| crystal | space group | case | theory | remark | result | experimental value |
|---|---|---|---|---|---|---|
| tetragonal Cu₂ZnSiSe₄ | P4̄2m, tetragonal | - | r²SCAN | - | shear modulus 31 GPa; Young's modulus (Y) 81 GPa | - |
| (0001)-oriented rhombohedral HfZr₂PS₄ surface | R3̄m, rhombohedral | - | r²SCAN | - | surface energy σ 0.04 J/m^2 | - |
| Ir2GeSi | P21/c | (20-1) surface | r²SCAN | - | surface energy σ 1.79 J/m^2 | - |
| orthorhombic Si(SO₄)₂ | Pnnm, orthorhombic | start: r²SCAN | GW (G0W0 from r2SCAN) | - | calculated electronic band gap 8.27 eV | - |
| trigonal Zn₇BeTeSe₇ | P3m1, trigonal | - | r²SCAN | - | shear modulus 30 GPa; Young's modulus (Y) 77 GPa | - |
| CuAlTe2 | Pmc21 | - | r2SCAN+rVV10 | - | shear modulus 26 GPa; Young's modulus (Y) 69 GPa | - |
| (100)-oriented orthorhombic KNaB₂Te₂O₁₀ surface | Pna2₁, orthorhombic | - | r²SCAN | may be polar | surface energy σ 0.97 J/m^2 | - |
| KSc3S5 | Pnma | - | r2SCAN+rVV10 | - | B_0 41 GPa | - |
| cubic Lu₆Os₇Ga₁₆ | Fm3̄m, cubic | - | r²SCAN | - | formation enthalpy -0.43 eV per atom | - |
| tetragonal CoS₂ | P4₂/nmc, tetragonal | - | r2SCAN+rVV10 | - | largest local moment 1.42 Bohr magnetons; saturation magnetisation μ_0M_s 0.00 T; abs((N_↑ − N_↓)/(N_↑ + N_↓)) at E_F 0.00 %; energy change from FM to the most stable non-FM ordering -34 meV per magnetic atom | CoS2 (cubic pyrite, Pa-3): saturation moment per atom 0.3 μB; CoS2 (pyrite type, Pa-3): ordered moment 0.9 μB (for Co, neutron diffraction and NMR) |
| cubic Ce₃CmO₈ | Pm3̄m, cubic | - | HSE06 | - | calculated electronic band gap 1.74 eV | - |
| triclinic FeSi₂₂O₄₄(PO₄) | P1, triclinic | - | r²SCAN | - | frequency of the lowest-lying optic mode at the zone centre 50 cm-1 | - |
| triclinic Fe₆O₇ | P1, triclinic | - | r2SCAN+U+rVV10 | the magnetic order is undecided | largest local moment 3.80 Bohr magnetons; saturation magnetisation μ_0M_s 0.08 T; energy change from FM to the most stable non-FM ordering -106 meV per magnetic atom | - |
| tetragonal NbCoAl | P4₁22, tetragonal | - | r²SCAN | - | average vacancy-set energy 2.65 eV | - |
| orthorhombic LaCo₂AsN | Cmcm, orthorhombic | - | r²SCAN | - | net magnetic moment μ 0.00 μB/atom | - |
| Ba3Cd4O7 | C2/m | (20-1) surface | r²SCAN | - | surface energy σ 0.82 J/m^2 | - |
| monoclinic Zn(N₃)₂ | P2₁/c, monoclinic | - | r2SCAN+rVV10 | - | shear modulus 12 GPa; Young's modulus (Y) 33 GPa | - |
| hexagonal TaS₂ | P6̄c2, hexagonal | pH: 7 | a Pourbaix diagram (r2SCAN+rVV10, with tabulated energies of ions and oxides) | - | aqueous decomposition free energy ΔG_pbx at 1.23 V and pH 7 6.39 eV per atom; fraction of non-O, non-H atoms dissolved or released as gas at pH 7 and 1.23 V 67 %; Pilling–Bedworth ratio for the O-containing solids formed at pH 7 and 1.23 V 0.7 | - |
| AlAs | - | - | HSE06 | - | calculated smallest direct band-gap energy E_g,dir 2.93 eV; calculated E_g^SOC 1.98 eV | smallest direct gap 3.1 eV (0 K, at zone centre), band gap 2.23 eV (4 K) |
| Ba4W3TeO16 | P-4 | - | r²SCAN | - | shear modulus 26 GPa; Young's modulus (Y) 69 GPa | - |
| Ba2AgP | R-3m | - | r²SCAN | - | volume per atom 38.7 A^3/atom | - |
| (101̄1)-oriented rhombohedral Mo₃S₄ surface | R3̄, rhombohedral | - | r²SCAN | on (10−11), O next to Mo, H to S | dissociation barrier of adsorbed H₂O (r2SCAN) 1.08 eV; r²SCAN co-adsorption energy of adjacent H₂O fragments -0.05 eV | - |
| FeRuIrGe | P21/m | - | r²SCAN | - | volume per atom 13.5 A^3/atom | - |
| cubic double perovskite Sr₂AlTaO₆ | - | - | r2SCAN, without spin-orbit coupling, over all directions | - | m_e* 1.01 m₀ | - |